Simulation summary

We ran PBEsol on monoclinic Pb$_{2}$Zn$_{2}$STe$_{3}$ [Pm, no. 6] and found that its electron effective mass is 0.12 m_e.
When cubic BaSrAuAs [F$\bar{4}$3m, no. 216] is calculated with LDA, the formation energy is -0.96 eV/atom.
We ran r2SCAN on rhombohedral FrYSe$_{2}$ [R$\bar{3}$m, no. 166] (+1.6% [11$\bar{2}$0] uniaxial strain) (remark: without LO-TO splitting) and found that its highest zone-center phonon is 200 cm-1.
When tetragonal Si$_{5}$C$_{3}$Ge$_{2}$ [I$\bar{4}$m2, no. 119] (+1.6% biaxial strain parallel to (001), zero out-of-plane strain) is calculated with r²SCAN-L, the density of states within about 0.2 eV of the Fermi level is 0.127 states/eV per atom and the mean in-plane stress, positive in tension is 4.412 GPa.
When B3 AlSb (at p = 1 GPa) is calculated with PBEsol, the volume is 28.8 Å³/atom. In the lab, AlSb (F-43m) at ambient pressure shows a volume of 28.86 Å³/atom (diffraction).
We ran DD-r²SCANH on Mg7CdO8 [Cmmm] and found that its theoretical band gap is 5.82 eV.
We ran MACE-MPA-0 (machine-learned potential) on monoclinic Mg$_{3}$Zr$_{2}$TiN$_{6}$ [C2/m, no. 12] and found that its formation energy is -1.35 eV/atom.
When cubic MgO [Fm$\bar{3}$m, no. 225] (+1.6% [110] uniaxial strain, lateral dimensions fixed) is calculated with QSGW, the theoretical smallest direct gap is 8.738 eV. As measured, unstrained MgO (Fm-3m) has a band gap of 7.8 eV.
We ran LDA on tetragonal Fe$_{5}$S$_{4}$ [I4/m, no. 87] (remark: doubtful: it includes the strain energy of another functional's geometry) and found that its formation energy is -0.28 eV/atom.
When monoclinic Mn$_{3}$PdPt$_{2}$Ni$_{6}$ [C2/m, no. 12] is calculated with SOGGA, the volume is 11.9 Å³/atom.
When SrCdCu4O6 [Pmm2] (+3.6% biaxial strain in the (001) plane, other dimensions held) is calculated with r2SCAN (remark: without LO-TO splitting), the highest zone-center phonon is 585 cm-1.
We ran r2SCAN on L12 TiPd3 [Pm-3m] (+0.75% biaxial strain in the (111) plane) and found that its mean Fermi velocity is 2.229 10⁵ m/s, its energy relative to the unstrained cell is 1.983 meV/atom and its mean in-plane stress, positive in tension is 2.828 GPa.
We ran PET-MAD-S 1.6 (machine-learned potential) on tetragonal Nb$_{4}$CN$_{2}$ [I$\bar{4}$m2, no. 119] and found that its bulk modulus is 238 GPa.
When rhombohedral RaNiBr$_{6}$ [R$\bar{3}$m, no. 166] is calculated with PBEsol (remark: without LO-TO splitting), the highest zone-center phonon is 257 cm-1.
We ran mBEEF on elpasolite Cs$_{2}$AgBiCl$_{6}$ ((001) biaxial strain, ε = -0.8%) and found that its energy relative to the unstrained cell is 0.559 meV/atom and its mean in-plane stress, positive in tension is -0.275 GPa.
When Si3Te4 [R-3m] is calculated with r²SCAN+rVV10, the density is 5.518 g/cm³, the mean distance to the nearest neighbour is 2.745 Å, the lattice constant a is 3.910 Å, the lattice constant c is 40.56 Å and the mean distance from the Si site to its 6 nearest neighbours is 2.818 Å.